DFT results

compound  symmetry  system  measured  method  remark  computed energy band gap [eV]
CsRbTl2Hg2S4  P2, no. 3  biaxial ε_∥ = +0.5%, (001) plane  -  HSE06 hybrid DFT  -  2.2
Li2H4O2BrI  Pmm2  -1% uniaxial strain along [001]  -  HSE06 hybrid DFT  -  5.0
Cs5AuS2Se  P4/mmm  -  -  HSE06 hybrid DFT  -  2.3
InAl2B2N5  Imm2  -  -  HSE06 hybrid DFT  -  3.4
C11b Cr2Al  -  biaxial ε_∥ = +0.8%, (110) plane  -  HISS  -  0.0
NaCsTe  F-43m, no. 216  -  -  HSE12s  -  2.3
SnSi3  P-4m2  +3% uniaxial strain along [100]  -  evGW0@r²SCAN  -  0.7
BaAuZn2  R-3m, no. 166  -  -  HSE06 hybrid DFT  -  0.0
ScIn2N3  P-3m1  -0.5% biaxial strain in the (0001) plane  -  MS2  -  1.3
Y4Se3O4  Amm2, no. 38  cell parameters taken from La4Se3O4  -  PBEsol0  doubtful: the k-mesh, or the interpolation on it, may be too coarse  2.6
SrLaCo2N2  P-4m2, no. 115  -  -  PBEsol+DMFT  -  0.0
PdNi2  Fmmm, no. 69  -  -  rMS-RPBEl  -  0.0
Ga9NAs8  P31m, no. 157  biaxial ε_∥ = +0.8%, (10-10) plane  -  AM05  -  0.0
Sn2Ge3S2Se3  R3m, no. 160  at a pressure of 2 GPa  -  B1WC  doubtful  0.5
beryllium peroxide  Pa-3, no. 205  -  -  HSE06 hybrid DFT  -  6.5
Pb2SnSe2Te  P-3m1  +4.5% biaxial strain in the (10-10) plane  -  HISS  -  0.2
VTa4NbC6  P-3m1, no. 164  -  -  HSE06 hybrid DFT  -  0.0
2H-vanadium ditelluride  -  -  -  r²SCAN+D3(BJ)  -  0.0
platinum(II) sulfide  P4_2/mmc, no. 131  -  band gap = 0.64 eV (tetragonal, B17, polycrystal, thermal gap, p-type)  r2SCAN meta-GGA  -  0.7
ScAlN2  P4/nmm  -  -  WC  -  0.2
In2AlP2As  P3m1, no. 156  -  -  HSE06 hybrid DFT  -  1.8
A15 V3Pt  Pm-3n  -  band gap = 0 eV (a metal, no gap)  GGA-PBEsol  -  0.0
TiSnO4  I4_1/amd, no. 141  cell parameters taken from HfSnO4  -  LDA (VWN)  -  2.2
K2TlAsCl6  R3, no. 146  biaxial ε_∥ = +0.8%, (11-20) plane  -  DD-RSH-CAM  doubtful: the cells may differ in a second way, such as a distortion that only some of them made, so their differences needn't come from the stated change  4.2
ZnTiGa2  P4/mmm, no. 123  cell parameters taken from MgTiGa2  -  r2SCAN meta-GGA  -  0.0
NbNi3  P6_3/mmc, no. 194  -  -  HSE06 hybrid DFT  -  0.0
RbAlSiO4  I-4  -  -  HSE06 hybrid DFT  -  6.1
cubic Laves phase HfNi2  -  -  -  WC  -  0.0
TiAg2  Cmcm  -  -  AM05  not the ground state  0.0
Hf2Sn3S10  P-3m1, no. 164  sheared by +5.4% between the [11-20] and [0001] axes  -  HSE06+D3(BJ)  -  1.9
Sc2InAlN4  Cmmm, no. 65  biaxial ε_∥ = -2%, (100) plane  -  HSE06 hybrid DFT  -  1.9
rutile magnesium fluoride  -  -  band gap = 12.0 eV  RS-DDH  -  12.7